DFT results

formula  space group  system  method  remark  result  measured
Ga2Al3As3Sb2  Imm2, #44  V_Al⁰ defect (next to 4 Sb), supercell of 30 atoms  GGA-PBEsol  -  calculated largest gap near E_F 0.341 eV; calculated E_gap (HOMO-LUMO) 0.000 eV  -
corundum-type In2O3  R-3c  Cu substituting for In, 25% Cu  HSE06  -  calculated largest gap near E_F 2.260 eV; calculated E_gap (HOMO-LUMO) 2.260 eV; net magnetic moment of the simulation cell (spin only) 2 μB; maximum site-projected spin moment 1.096 μB  undoped In2O3 (corundum type, R-3c): band gap 3.0 eV (approximate)
Ca3MnNiO6  R-3c, #167  -  r²SCAN-L  not the ground state  calculated largest gap near E_F 1.627 eV; calculated E_gap (HOMO-LUMO) 1.627 eV  -
Ga7AlP6As2  Cmm2  B substituting for Ga (site 5 of 5), 14.3% B  HSE06  -  calculated largest gap near E_F 1.682 eV; calculated E_gap (HOMO-LUMO) 1.682 eV  -
MgTa2O6  P42/mnm, #136  -  HSE06  -  calculated largest gap near E_F 4.456 eV; calculated E_gap (HOMO-LUMO) 4.456 eV  optical gap 4.28 eV (at an unstated temperature, from the absorption edge in transmission, on a single crystal)
3C-AlN  -  -  SCAN0  -  calculated largest gap near E_F 5.707 eV; calculated E_gap (HOMO-LUMO) 5.707 eV  band gap 5.34 eV (zincblende)
La2CrO6  C2/c, #15  S_O defect (site 3 of 3), 1 out of 24  DD-PBE0  -  calculated largest gap near E_F 3.308 eV; calculated E_gap (HOMO-LUMO) 3.308 eV  undoped La2CrO6 (C2/c): band gap 2.39 eV (powder, diffuse reflectance absorption edge)
X2-Sc2SiO5  -  -  RS-DDH  -  calculated largest gap near E_F 7.186 eV; calculated E_gap (HOMO-LUMO) 7.186 eV  -
ZrSe2Br2  C2/m  -  HSE06+D3(BJ)  -  calculated largest gap near E_F 1.963 eV; calculated E_gap (HOMO-LUMO) 1.963 eV  -
Tl2CdGeSe4  I-42m, #121  Ge_Se⁰ defect, supercell of 32 atoms  HSE06  doubtful  calculated largest gap near E_F 0.424 eV  undoped Tl2CdGeSe4 (I-42m): band gap 1.52 eV (polycrystal, 300 K, optical absorption)
In2Ga5Sb7  P1, #1  Al_In defect, 1 out of 4  HSE06  -  calculated largest gap near E_F 0.849 eV; calculated E_gap (HOMO-LUMO) 0.849 eV  -
tetragonal PbTiO3  -  Sr_Ti defect, 1 out of 8  LDA+U  -  calculated largest gap near E_F 2.316 eV; calculated E_gap (HOMO-LUMO) 0.000 eV  -
InGa5Sb6  P2  Sn substituting for Ga (site 2 of 3), 1 in 10  HSE06  -  calculated largest gap near E_F 0.248 eV; calculated E_gap (HOMO-LUMO) 0.000 eV  -
Mg3MoO6  R3, #146  Au_Mg defect (site 2 of 3), 16.7% Au doping  HSE06  doubtful  calculated largest gap near E_F 1.386 eV  -
mullite-type Bi2Fe4O9  -  Zn_Bi defect, 1 out of 4  HISS  not the ground state  calculated largest gap near E_F 2.557 eV; calculated E_gap (HOMO-LUMO) 0.422 eV; net magnetic moment of the simulation cell (spin only) 39 μB; maximum site-projected spin moment 4.247 μB  undoped Bi2Fe4O9 (Pbam): band gap 2.1 eV (approximate value)
Hf4ZrS6Se4  P3m1  -  r²SCAN+D3(BJ)-ATM  -  calculated largest gap near E_F 0.895 eV; calculated E_gap (HOMO-LUMO) 0.895 eV  -